Calculated properties

DFT-HSE06 predicts that Ga7AlSb8 (space group R3m) has a calculated lowest direct band-gap energy E_dir of 0.821 eV.

DFT-PBEsol predicts that Mg3Cd3S4Se2 (space group P4mm) has a calculated lowest direct band-gap energy E_dir of 1.156 eV.

In the lab, Sn2TiO4 (P42/mbc) shows a band gap of 1.5 eV (powder, surface photovoltage spectroscopy). RS-DDH gives the tin titanium oxide Sn2TiO4 (space group P4_2/mbc) a calculated lowest direct band-gap energy E_dir of 2.134 eV.

In the lab, unstrained PbO (P4/nmm) shows a smallest direct gap of 2.84 eV (300 K, optical absorption). B1WC predicts that PbO (space group Imm2) (+1.6% biaxial strain in the (001) plane, other dimensions held) has a calculated lowest direct band-gap energy E_dir of 2.516 eV.

DFT-HSE06 gives ZrGeO4 (space group Cmmm) a calculated lowest direct band-gap energy E_dir of 3.071 eV.

HSE03 predicts that BiAsTe2S (space group P2/m) has a calculated lowest direct band-gap energy E_dir of 0.562 eV.

DSH predicts that Lu2CrO6 (space group I-42m) (+3% shear strain between [110] and [001]) has a calculated lowest direct band-gap energy E_dir of 5.103 eV.

GLLB-SC predicts that YTlSSe (space group P-6m2) ([0001] axis strained uniaxially by -2.4%) has a calculated lowest direct band-gap energy E_dir of 3.444 eV.